Calculated properties

compound & symmetry & theory & calculated band-gap energy [eV] & experiment \\
\hline
ReTe$_2$ & P-1 & hybrid DFT (HSE06) & 0.90 & - \\
CuHg2AlTe4 & I-42m & hybrid DFT (HSE06) & 0.96 & - \\
CuGaBr4 & P-42c & DD-r2SCANH with spin-orbit coupling & 4.31 & - \\
Sr3SbBO3 & P63/mmc & hybrid DFT (HSE06) & 2.93 & - \\
delafossite CuGaO$_2$ & R-3m & hybrid DFT (HSE06) & 2.43 & band gap = 2.55 eV (powder, optical absorption) \\
Y$_3$SbO$_7$ & Cmcm & hybrid DFT (HSE06) & 4.97 & - \\
Cu2MgSiSeS3 & Cm & hybrid DFT (HSE06) & 2.69 & - \\
Ca$_3$MoO$_6$ & R-3 & hybrid DFT (HSE06) & 4.02 & - \\
Mg$_3$In$_2$Se$_6$ & R3 & hybrid DFT (HSE06) & 2.00 & - \\
HgSnS & Pmn21 & hybrid DFT (HSE06) & 1.20 & - \\
Gd$_2$SnSe$_5$ & Pbam & hybrid DFT (HSE06) & 0.08 & Gd2SnSe5 (phase not stated): optical gap = 1.7 eV \\
K4BeP2 & R-3m & HSE06+D3 & 2.06 & - \\